tetragonal rutile SnO2 (001), 8.0-Å-thick slab by HSE06@PBE -> electron affinity 5.64 eV; vs expt.: SnO2 (P42/mnm): electron affinity = 4.5 eV
wurtzite ZnO (space group P63mc), (10-10) surface, 11.4 Å film by PBEsol+D3(BJ) -> electron affinity 5.05 eV; vs expt.: electron affinity = 4.6 eV ((10-10) face)
rutile TiO2 (100) (space group P42/mnm, #136), 7.0-Å-thick slab by GGA-PBE -> electron affinity 5.72 eV; vs expt.: TiO2 (rutile, P42/mnm): electron affinity = 3.9 eV (approximate)
BiSbSeTe2 (space group P21/m, #11), nanosheet, N = 2 layers by GGA-PBE -> electron affinity 4.50 eV
Ca4SiGe (101) (space group P4/mmm, #123), 8.2-Å-thick slab by PBE0@PBE -> electron affinity 1.51 eV
monoclinic AlNbO4 (100), 17.4-Å-thick slab by r²SCAN -> electron affinity 4.38 eV
wurtzite MgTe (space group P63mc), (11-20) surface, 11.5 Å film by HSE06@PBE -> electron affinity 2.98 eV
Ta2O5 (110) (space group Cmmm, #65), 7.3-Å-thick slab by HSE06@PBE -> electron affinity 3.12 eV; vs expt.: Ta2O5 (phase not stated): electron affinity = 3.3 eV
W2S3Se (space group Pm, #6), nanosheet, N = 2 layers by HSE06@PBE (remark: doubtful) -> electron affinity 3.50 eV
Ga2AlN3 (space group Immm), (010) surface, 6.2 Å film by DFT-LDA -> electron affinity 4.49 eV
SnSb2Te4 (space group R-3m), sheet, 2 layers by DFT-LDA -> electron affinity 4.58 eV
cubic SbNa3 (110), 5.3-Å-thick slab by r²SCAN -> electron affinity 2.46 eV; vs expt.: SbNa3 (hexagonal, P63/mmc): electron affinity = 2.5 eV (n-type photocathode)
K2ClI (space group R-3m), (11-20) surface, 9.1 Å film by WC -> electron affinity 1.03 eV
hexagonal InGaO3 (10-10) (space group P63/mmc, #194), 11.5-Å-thick slab by GGA-PBEsol -> electron affinity 4.98 eV
In2GaS3, nanosheet by SCAN -> electron affinity 4.08 eV
hexagonal Na3Bi (0001) (space group P63/mmc, #194), 4.8-Å-thick slab by GGA-PBEsol -> electron affinity 2.60 eV
FePtSi2 (001) (space group P21, #4), 4.7-Å-thick slab by SCAN (remark: doubtful) -> electron affinity 5.12 eV
CO2, (0001) slab, approximately 8 Å thick, with Se on the outermost O sites by PW91 -> electron affinity 3.61 eV
InGa5Te5Se (space group Cm, #8), nanosheet, 1 monolayer by PBE+D3(BJ) (remark: doubtful) -> electron affinity 3.84 eV
MoSeS (space group C2/m, #12), nanosheet, 1 monolayer by HSE06@PBE -> electron affinity 3.58 eV
BaSnS2, (010) slab, ca. 12 Å thick by r²SCAN+rVV10 -> electron affinity 1.78 eV
PbSiAsSb (space group R3m), sheet, 1 layer by MS2 (remark: doubtful) -> electron affinity 4.29 eV
Al2NP (11-20) (space group R3m, #160), 6.9-Å-thick slab by GGA-PBEsol -> electron affinity 4.01 eV
HfO2 (space group Pca21), (100) surface, 7.8 Å film by HSE06@PBE -> electron affinity 2.63 eV; vs expt.: HfO2 (phase not stated): electron affinity = 2.7 eV
SnHfO4 (space group I41md), (110) surface, 4.8 Å film by GGA-PBE -> electron affinity 5.45 eV
TlAlSSe (space group R3m), (11-20) surface, 5.5 Å film by GGA-PBEsol -> electron affinity 3.42 eV
HfZrO4 (010) (space group Pc, #7), 15.1-Å-thick slab by SCAN -> electron affinity 3.48 eV
InScN2 (010) (space group Cm, #8), 3.5-Å-thick slab by r²SCAN+D3(BJ)-ATM -> electron affinity 2.79 eV
InGa2Al2As5 (space group R3m), (11-20) surface, 8.2 Å film by GGA-PBE -> electron affinity 3.97 eV
zinc-blende SiGe (space group F-43m), (110) surface, 17.7 Å film, hydrogen-capped by HSE06@PBE -> electron affinity 3.34 eV
beta-Ga2O3 (space group C2/m), (100) surface, 12.1 Å film by DFT-LDA -> electron affinity 5.67 eV; vs expt.: electron affinity = 4 eV (single crystal, (100) face, photoemission spectroscopy)
zinc-blende MgSe (110) (space group F-43m, #216), 8.4-Å-thick slab by PBEsol+D3 -> electron affinity 3.66 eV